- Pt₂YMgSi₂ (P3̄m1): DFT-PBEsol density of states within about 0.2 eV of the Fermi energy 0.407 states/eV per atom, VRH shear modulus G 55.92 GPa, modulus of elasticity (Hill average) 147.2 GPa, stiffness matrix element C11 268.1 GPa, stiffness matrix element C12 130.0 GPa, stiffness matrix element C13 84.30 GPa
- Mn₃Nb₂Si (R3̄m): DFT-HSE06 density of states within about 0.2 eV of the Fermi energy 0.430 states/eV per atom, electron spin polarization in an energy window around EF 12.51 %, largest local spin magnetic moment μ_spin 3.756 Bohr magnetons
- Ti (P6/mmm), +2.4% uniaxial strain along [1-100]: DFT-HSE06 (remark: doubtful: the average over energy may be far from the value at the Fermi level itself, and can even change the other way) density of states within about 0.2 eV of the Fermi energy 0.397 states/eV per atom
- MnRu4Ga3 (R-3m): DFT-PBEsol (remark: not the ground state) density of states within about 0.2 eV of the Fermi energy 0.707 states/eV per atom, electron spin polarization in an energy window around EF 22.15 %, VRH shear modulus G 111.5 GPa, modulus of elasticity (Hill average) 289.2 GPa, stiffness matrix element C11 402.4 GPa, stiffness matrix element C12 163.6 GPa
- Lu₃MgO (Pm3̄m), +3% biaxial strain in the (111) plane: DFT-PBEsol density of states within about 0.2 eV of the Fermi energy 0.564 states/eV per atom, elastic strain energy 18.83 meV per atom, mean biaxial stress (tension positive) 4.815 GPa
- Ga₅NSb₄ (Cm): DFT-r2SCAN density of states within about 0.2 eV of the Fermi energy 0.074 states/eV per atom
- AuZr (Pmma): vdW-DF3-opt1 density of states within about 0.2 eV of the Fermi energy 1.010 states/eV per atom, average band velocity magnitude at EF 3.539 10⁵ m/s
- RhLiF₆ (R3̄): DFT-PBEsol density of states within about 0.2 eV of the Fermi energy 0.767 states/eV per atom, electron spin polarization in an energy window around EF -99.93 %, largest local spin magnetic moment μ_spin 1.014 Bohr magnetons
- Cu₅Si (pentacopper silicide) (R32): DFT-PBEsol density of states within about 0.2 eV of the Fermi energy 0.282 states/eV per atom, direction-averaged Drude plasma frequency 6.571 eV, Drude plasma frequency for light polarized in the basal plane 6.581 eV, ωp ∥ c 6.549 eV, ρ × λ (directional average) 9.604 10⁻¹⁶ Ω m², bulk resistivity × MFP, basal plane 9.090 10⁻¹⁶ Ω m²
- CeScSi (I4/mmm), -3% biaxial strain in the (001) plane, other dimensions held: r2SCAN+SOC density of states within about 0.2 eV of the Fermi energy 1.572 states/eV per atom, largest local spin magnetic moment μ_spin 1.003 Bohr magnetons, maximum on-site orbital magnetic moment (absolute value) 0.178 Bohr magnetons [measured: unstrained CeScSi (P-1): ordered moment = 1.51 μB (for Ce, 1.5 K, neutron powder diffraction)]
- CuAg₂Pt₃ (P3̄m1): r2SCAN+rVV10 density of states within about 0.2 eV of the Fermi energy 0.387 states/eV per atom
- Ni₃IrY₂ (R3̄m): revTPSS density of states within about 0.2 eV of the Fermi energy 0.903 states/eV per atom
- CuCo₄Sc₅ (P4/mmm): AM05+SOC density of states within about 0.2 eV of the Fermi energy 0.532 states/eV per atom
- InBSb₂ (P4̄m2), +2% uniaxial strain along [100]: HSE12s density of states within about 0.2 eV of the Fermi energy 0.041 states/eV per atom, elastic strain energy 2.938 meV per atom, applied uniaxial stress (σ > 0 for tension) 1.836 GPa
- Ta2W3C5 (Amm2): DFT-PBEsol density of states within about 0.2 eV of the Fermi energy 0.517 states/eV per atom, VRH shear modulus G 224.9 GPa, modulus of elasticity (Hill average) 559.9 GPa, Hill-averaged Poisson ratio 0.244, vL (polycrystal) 6.626 km s⁻¹, transverse wave speed cT in a polycrystalline solid 3.853 km s⁻¹
- Rh₂TiV₃ (P4mm): DFT-PBEsol density of states within about 0.2 eV of the Fermi energy 1.228 states/eV per atom, VRH shear modulus G 69.59 GPa, modulus of elasticity (Hill average) 188.7 GPa, stiffness matrix element C11 283.6 GPa, stiffness matrix element C12 212.1 GPa, stiffness matrix element C13 160.6 GPa